Within PET-OMat-S (machine-learned potential), hexagonal NiSe (at 3 gigapascals) (remark: without LO-TO splitting) is found to have a top optical phonon of 236 cm-1.
CdAg2Sc (Fm-3m) was studied in RPBE, where its volume equals 20.1 Å³/atom.
Within MACE-MPA-0 (machine-learned potential), W (Im-3m) is found to have a volume of 16.0 Å³/atom. In the lab, it shows a volume of 15.85 Å³/atom (diffraction).
InBAsP (Pmn21) was studied in HSE06@PBE, where its theoretical smallest direct gap equals 0.822 eV.
Within GFN1-xTB (tight binding), ordered Si2.5Ge0.5C2 (R3m) (remark: without LO-TO splitting) is found to have a top optical phonon of 774 cm-1.
InMnO3 (R3m) was studied in PBEsol (remark: not the ground state), where its theoretical band gap equals 0.00 eV.
In3P2N (Cmc21) was studied in PET-OMAD-S (machine-learned potential), where its energy of formation equals -0.09 eV/atom.
Al2Cd4AgIr (R3m) (at 10 gigapascals) was studied in PBEsol, where its lattice constant a equals 4.299 Å, its lattice constant c equals 26.02 Å, its density equals 9.613 g/cm³, its mean distance to the nearest neighbour equals 2.621 Å, its shortest distance from Ag to its first shell of neighbours equals 2.767 Å and its longest distance from Ag to its first shell of neighbours equals 2.869 Å.
ordered In0.5Al0.5N (R3m) (at 1 gigapascals) was studied in revPBE, where its theoretical smallest direct gap equals 0.868 eV. Experiment gives In0.5Al0.5N (alloy, wurtzite, P63mc) an optical gap of 2.56 eV (film, sputtered on sapphire, degenerate n-type 10^20-10^21 cm-3, Burstein-Moss shifted).
Within PBEsol, Co (Fm-3m) is found to have an elastic constant C12 of 191.4 GPa, an elastic constant C44 of 163.1 GPa, a largest spin moment on one atom of 1.696 μB, a Poisson's ratio (Hill average) of 0.291, a longitudinal speed of sound in a polycrystal of 6.482 km/s and a transverse speed of sound in a polycrystal of 3.520 km/s. Experimentally, it has a C12 of 160 GPa (298 K), a C44 of 92 GPa (298 K) and a Poisson's ratio of 0.337 (β (fcc), 298 K). Experimentally, Co (cubic close-packed (fcc), nanocrystalline, Fm-3m) has an ordered moment of 1.8 μB (film, 21.6 nm, for Co, 300 K, SQUID magnetometry). Experimentally, Co (fcc + hcp) has a transverse speed of sound of 2.98 km/s (polycrystal, cast, mixed 33% fcc and 67% hcp). Experimentally, Co (hcp, P63/mmc) has a longitudinal speed of sound of 5730 m/s (293 K).
tetragonal Cu2S (uniaxial [110] strain of +1%) was studied in r2SCAN, where its mean electron mass equals 0.28 m_e.
Within PBE, 2H-Si0.5Ge0.5 (uniaxial [11-20] strain of -1.5%) (remark: without LO-TO splitting) is found to have a top optical phonon of 402 cm-1. In the lab, Si0.5Ge0.5 (diamond-type random alloy, Fd-3m) shows a highest zone-centre phonon of 490 cm⁻¹ (film, 300 K, Raman scattering).